First-principles data

When CrSb2 (I4/mcm) is measured, the saturation moment per atom is 0.4 μB (saturation moment). Calculations on marcasite chromium diantimonide with r2SCAN+rVV10 yield a magnetic moment per atom of 0.00 μB/atom.
With r2SCAN+U, we obtain for Cs₃NiO₆ in P1 (remark: the magnetic order is undecided) a maximum local moment m_max of 0.79 μB, a saturation magnetisation μ_0M_s of 0.00 T and an energy of the lowest non-ferromagnetic order relative to the ferromagnetic state of 0.0 meV per magnetic atom.
With r2SCAN, we obtain for Ni₂BaAs₄ in I4/mmm a ρ_calc of 6.24 g cm⁻³, a decomposition energy (negative if stable) of 61 meV per atom, a cohesive energy of the solid of 3.80 eV per atom and a total density of states (TDOS) at EF of 0.39 per eV per atom.
Calculations on TlKSe in F4̄3m with HSE06 yield a calculated smallest direct gap of 1.86 eV and a ρ_calc of 3.62 g cm⁻³.
Calculations on RuNa₃O₄ in P2/c with PBE yield a magnetic moment per atom of 0.00 μB/atom.
Calculations on Mn3Ni4Be2Tl in I4/mmm with r2SCAN+rVV10 yield a decomposition energy (negative if stable) of 84 meV per atom and a total density of states (TDOS) at EF of 0.26 per eV per atom.
With r2SCAN, we obtain for CrMnP in P-62m a magnetic moment per atom of 0.48 μB/atom.
With PBE, we obtain for osmium(IV) oxide in P4₂/mnm a B0 of 282 GPa.